W2InCsO8 (P-3m1, trigonal) was studied in optB88-vdW (remark: doubtful), where its hole eff. mass (directional harmonic avg.) equals 3.321 mₑ.

zincblende magnesium selenide (-1.2% biaxial strain in the (111) plane) was studied in HSE06 hybrid DFT, where its calculated smallest valence-to-conduction band gap at the same k-point equals 3.644 eV. When unstrained MgSe (zincblende, F-43m) is measured, the band gap is 4.0 eV.

Within HSE06 hybrid DFT, Sn2Si3C3 (Pm, monoclinic) is found to have a ΘD (elastic) of 490.8 K.

Lu3K3Se2S4 (C2/m, monoclinic) was studied in DFT (PBEsol), where its hole eff. mass (directional harmonic avg.) equals 0.445 mₑ, its arithmetic mean of the Voigt and Reuss shear moduli equals 26.96 GPa, its Young's modulus (Voigt–Reuss–Hill average) equals 67.29 GPa, its max. Γ phonon freq. (computed cell) equals 262.3 cm-1, its KLuSe2–KLuS2 mixing energy (P-3m1 endmembers as reference) equals 4.407 meV/atom and its Hill-averaged Poisson ratio equals 0.248.

BaSr2O3 (Immm) was studied in DFT (PBEsol) (remark: without LO-TO splitting), where its highest optical phonon frequency at Γ equals 345 cm-1.

Within DFT (PBEsol), SnCuPdSc (F-43m, cubic) is found to have an average volume per atom of 17 A^3/atom.

rubidium hexafluorotantalate(V) (Fm-3m, cubic) (+3% uniaxial strain along [111], other dimensions held) was studied in evGW0@r²SCAN, where its calculated E_gap equals 11.9 eV.

Within DFT (PBEsol), ordered InSb0.75P0.25 (P-43m, cubic) is found to have an average volume per atom of 32 A^3/atom.

Sn2PtFeNb2 (I-42d, tetragonal) (+3% biaxial strain in the (100) plane, other dimensions held) was studied in DFT (PBEsol) (remark: without LO-TO splitting), where its highest optical phonon frequency at Γ equals 246 cm-1.

BaLi2S2 (I4/mmm, tetragonal) was studied in LDA+SOC, where its calculated smallest valence-to-conduction band gap at the same k-point equals 1.772 eV.

Sc3Sn (P63/mmc) (on the lattice of Ti3Sn) was studied in r2SCAN meta-GGA (remark: without LO-TO splitting), where its highest optical phonon frequency at Γ equals 324 cm-1.

Er2Ni2Sn (Immm) was studied in PBEsol+DMFT (remark: not the ground state; 4f levels left out), where its calculated E_gap equals 0.0 eV.

In2CdAu9 (P-3m1, trigonal) was studied in r2SCAN meta-GGA, where its minimum optical phonon frequency ω_min at the Γ point (imaginary modes negative) equals 23.08 cm-1.

Within rMS-RPBEl, Ti3Te2 (I4/mmm, tetragonal) is found to have a density of states N(E) averaged over approximately EF ± 0.4 eV of 0.802 states/eV per atom.

Al4As3Sb (R3m) (on the lattice of Ga4As3Sb) was studied in GFN1-xTB (tight binding) (remark: without LO-TO splitting), where its highest optical phonon frequency at Γ equals 330 cm-1.

GaAg2NaCl6 (R3, rhombohedral) was studied in PET-OMat-S (machine-learned potential) (remark: without LO-TO splitting), where its highest optical phonon frequency at Γ equals 263 cm-1.

Zn3S2Te (I-4m2, tetragonal) (-0.5% uniaxial strain along [001]) was studied in PET-OMat-S (machine-learned potential), where its E_strained − E_unstrained equals 0.083 meV/atom and its applied uniaxial stress (σ > 0 for tension) equals -0.224 GPa.

TaSi5C6 (P3m1, trigonal) was studied in r2SCAN meta-GGA, where its average volume per atom equals 11 A^3/atom.

ZrMg2S3O (Cm, monoclinic) was studied in M05, where its calculated E_gap equals 4.0 eV.

Within HSE06 hybrid DFT, half-Heusler BiCoZr (+2% uniaxial strain along [110]) is found to have a calculated smallest valence-to-conduction band gap at the same k-point of 2.284 eV.

hafnium(IV) chloride (I-42m, tetragonal) was studied in PET-OMAD-S+D3(BJ) (machine-learned potential), where its average volume per atom equals 29 A^3/atom. In experiments on HfCl4 (P2/c), the volume is 27.35 Å³/atom (diffraction).

AgSrGe3 (I4mm, tetragonal) was studied in r2SCAN meta-GGA, where its minimum optical phonon frequency ω_min at the Γ point (imaginary modes negative) equals 71.98 cm-1.

Within r2SCAN meta-GGA, CdPb3Te4 (Cmmm, orthorhombic) is found to have a formation energy per atom of -0.5 eV per atom.

Within optB88-vdW, AgPdBa2C (P4/mmm, tetragonal) is found to have a density of states N(E) averaged over approximately EF ± 0.2 eV of 0.536 states/eV per atom.